Calculated properties

Compound  Symmetry  Case  Method  Remark  Result  experiment
LaBO3  C2/c  -  HSEsol  -  atomic volume 12.3 Å³ per atom  LaBO3 (Pnma): volume 12.52 Å³/atom (diffraction)
Zr4In2C3  No. 164  -  r2SCAN+rVV10  -  net magnetic moment μ 0.00 μB per atom  -
CsTaAs2O6  No. 8  -  r2SCAN  -  atomic volume 18.1 Å³ per atom  -
NiU2O6  P321  -  r2SCAN+U  -  elastic shear modulus 59 GPa; Young's modulus E 158 GPa  -
PbTaSbO6  No. 149  -  HSE06  -  calculated bandgap 3.13 eV  -
chalcopyrite ZnSnP2  -  (211)-oriented surface  r2SCAN+rVV10  -  specific surface energy 0.99 J/m2  -
RuTeS  No. 198  -  r2SCAN+rVV10, harmonic  -  lowest optical phonon frequency ω_opt(Γ) in r2SCAN (< 0 if imaginary) 123 cm-1; max. phonon frequency at q = 0 (r2SCAN, without NAC) 354 cm-1; lowest wavenumber of the cell-doubling phonons calculated with r2SCAN (negative if imaginary) 83 cm-1; r2SCAN imaginary soft-mode frequency (most negative value, 0 if none) 0 cm-1; ω_max (r2SCAN) 360 cm-1; mean phonon wavenumber at the r²SCAN level 227 cm-1  -
BiNb3O10  No. 2  -  r2SCANh  -  calculated bandgap 2.75 eV  -
BiIn3S6  No. 11  -  r2SCAN+rVV10  -  formation enthalpy -0.67 eV atom⁻¹  -
CoRh2Zn  No. 123  -  r2SCAN  -  net magnetic moment μ 0.97 μB per atom  -
CaSiF6  No. 148  -  r2SCAN  -  formation enthalpy -3.77 eV atom⁻¹  CaSiF6 (tetragonal): formation enthalpy -2824 kJ/mol (298.15 K)
RbSbTe2  No. 119  -  HSE06  -  calculated bandgap 1.56 eV  -
Ti3B16O6N16  No. 147  -  r2SCAN  -  atomic volume 10.0 Å³ per atom  -
Cu12Al  No. 204  -  r2SCAN  -  formation enthalpy 0.04 eV atom⁻¹  -
Al2TaVN4  Pmmn  -  r2SCAN  -  atomic volume 8.9 Å³ per atom  -
La12PdBi6Se5  C2/m  -  r2SCAN+rVV10  -  net magnetic moment μ 0.00 μB per atom  -
GaSnSbO6  Cmmm  -  HSE06  -  calculated bandgap 2.99 eV  -
baddeleyite-type TiO2  P21/c  (11-1) surface  r2SCAN  -  specific surface energy 1.02 J/m2  TiO2 (rutile, P42/mnm): mean surface energy 2.2 J/m² (calorimetry)
Mg3HgO2F4  No. 12  -  HSE06  -  calculated minimum direct band gap 5.79 eV; ρ 4.32 g/cm^3; energy relative to competing phases -2 meV per atom  -
TiSiSe  No. 129  -  r2SCAN+rVV10  -  calculated bandgap 0.00 eV  -
NbSiSe3  No. 148  scheme: MBD-FI, parts: layers  HSE06+MBD-FI (on r2SCAN+rVV10's structures)  -  interlayer binding energy (HSE06+MBD-FI) 17.7 meV/Å²  -
ZrNi4Sn  No. 216  C interstitial defect  r2SCAN  -  interstitial carbon binding energy -1.70 eV; excess volume of the cell with one added C atom over the pristine cell 10.0 Å3; Δμ_tot of the cell upon incorporation of a single C atom 2.29 Bohr magnetons  -
BaFeO3  No. 139  -  HSE06  -  ρ 6.39 g/cm^3; energy relative to competing phases 101 meV per atom  BaFeO3 (perovskite type): density 6.303 g/cm³ (X-ray cell volume)
Hf3Mo2Si4  No. 19  -  r2SCAN  -  calculated bandgap 0.00 eV  -
π-phase SnSe  -  (110)-oriented surface  r2SCAN+rVV10  -  specific surface energy 0.36 J/m2  -
pyrope garnet Mg3Al2Si3O12  -  gap: HSE06, wavelength: 589, thickness: 500  r2SCAN with independent particles and HSE06's gap, at long wavelengths  -  index of refraction n(λ → ∞) at the independent-particle level 1.68; long-wavelength birefringence in the independent-particle approximation 0.000  refractive index 1.714 (garnet, at 589 nm)
Ho2ReB6  Pbam  interstitial H  r2SCAN  4f moments left out  interstitial hydrogen binding energy 0.05 eV; excess volume of the cell with one added H atom over the pristine cell 1.9 Å3; Δμ_tot of the cell upon incorporation of a single H atom 0.00 Bohr magnetons  -
Hf2Zr3TaC3N3  No. 10  -  r2SCAN  -  atomic volume 12.0 Å³ per atom  -
FeW4(N3)23NF  No. 1  (101)-oriented surface  r2SCAN+rVV10  -  specific surface energy 0.15 J/m2  -
Ra2MgWO6  No. 225  -  r2SCAN  -  formation enthalpy -2.91 eV atom⁻¹  -
Ga2Ge2O7  No. 12  (001)-oriented surface  r2SCAN  perhaps lowered by a distortion  specific surface energy 0.95 J/m2  -
hexagonal ZnS  -  -  r2SCAN  -  ρ 4.13 g/cm^3; energy relative to competing phases -597 meV per atom; cohesive energy (E_coh) 3.19 eV atom⁻¹  density 4.09 g/cm³ (wurtzite 2H, X-ray density); ZnS (β, F-43m): cohesive energy 3.17 eV per atom (298 K)